Computed values

1. monoclinic SrAl2O4, neutral O vacancy, O-rich: DFT (r2SCAN) E_f 6.48 eV
2. dolomite-type SrSn(BO3)2 (R-3): G₀W₀@r²SCAN calculated G0W0 band gap 7.01 eV
3. Hf2ZnN(150) (#63): DFT (r2SCAN) r²SCAN adsorption energy of F -2.387 eV
4. In6S7 (P21/m): r²SCAN+rVV10 calculated band gap 0.32 eV [measured: band gap = 0.64 eV (single crystal, electrical conductivity and Hall coefficient against temperature)]
5. Ba4Nb2WO12 (R3m): r²SCAN+rVV10 formation energy -3.17 eV atom⁻¹
6. Ru2Be2Ga (#127): DFT (r2SCAN) bulk modulus B0 218 GPa
7. Fe6AlGe(10-14) (#166): DFT (r2SCAN) surface energy per unit area 2.04 J m⁻²
8. 1T-Li2NiO2: r²SCAN+U cell volume per atom 8.3 A^3/atom [measured: Li2NiO2 (Immm): volume = 9.39 Å³/atom (diffraction)]
9. CdZnTe2 (#122), Te vacancy: r²SCAN+rVV10, against HSE06's band edges EC − ED 1.21 eV, defect acceptor level above the valence band edge 1.62 eV, deepest defect level measured from the nearest band edge 0.67 eV
10. cation-ordered orthorhombic ZnTiN2: hybrid DFT (HSE06) magnetization M 0.00 μ_B/atom
11. BaSr2MgSi2O8 (P-3m1), (01-11) surface: DFT (r2SCAN) VBM depth below vacuum 3.85 eV
12. Rb4HgSe3 (#9): DD-r²SCANH with spin-orbit coupling calculated band gap 3.32 eV
13. CeB12(111) (#225): DFT (r2SCAN) surface energy per unit area 2.95 J m⁻²
14. Mg3MnO4(001) (#139): r²SCAN+U surface energy per unit area 0.99 J m⁻²
15. Fe3GaSn2 (P6/mmm): DFT (r2SCAN) ρ_calc 7.68 g/cm³, decomposition energy (negative if stable) 88 meV per atom, E_coh per atom 3.87 eV atom⁻¹, total DOS at the Fermi energy 0.31 per eV per atom
16. Sc2OsRh(311) (#225): DFT-PBEsol WF 3.62 eV
17. Y2HfO5 (#63): DFT (r2SCAN) cell volume per atom 15.5 A^3/atom
18. MgZr8(150) (#63): DFT-PBEsol surface energy per unit area 1.78 J m⁻²
19. La3Lu2Ga3O12 (#230): hybrid DFT (HSE06) calculated minimum direct energy gap 4.76 eV, calculated fundamental gap including spin–orbit effects 4.72 eV
20. SrCa3O4 (#221): DFT (r2SCAN) formation energy -3.12 eV atom⁻¹
21. In2TeSe4 (#87): a fit to the RPA's screening (on r²SCAN's bands) range-separation parameter 1.18 Å⁻¹
22. Sc4ZrN4 (#87): DFT-PBEsol formation energy -1.84 eV atom⁻¹
23. Pd4As3Se5 (#146): DFT (r2SCAN) cell volume per atom 19.6 A^3/atom
24. Zr4FeCo (#97): DFT (r2SCAN) bulk modulus B0 110 GPa
25. InRuO4 (#14): DFT (r2SCAN) magnetic-moment-induced volume change ΔV/V 1.00 %, magnetic deformation proxy 0.62 %
26. CuHgSe2 (#122): DFT (r2SCAN) formation energy -0.20 eV atom⁻¹
27. Y6C2N (C2/m): r²SCAN+D4 magnetization M 0.11 μ_B/atom
28. Y8Si24O (Pm), no spin: DFT (r2SCAN) ρ_calc 4.05 g/cm³, E_coh per atom 4.90 eV atom⁻¹, total DOS at the Fermi energy 0.303 per eV per atom
29. Co3Ni(0001) (#194): DFT (r2SCAN) surface energy per unit area 2.35 J m⁻²
30. Pd20Hg3P6(111) (#225), slab: large: DFT (r2SCAN) r²SCAN adsorption energy of H -0.24 eV, r²SCAN adsorption energy of S -0.763 eV, r2SCAN adsorption energy of H relative to that of S 0.52 eV
31. Zn16Ti7SnO32 (#5): r²SCANh magnetization M 0.00 μ_B/atom
32. TlLuTe2 (#166): hybrid DFT (HSE06) calculated band gap 1.10 eV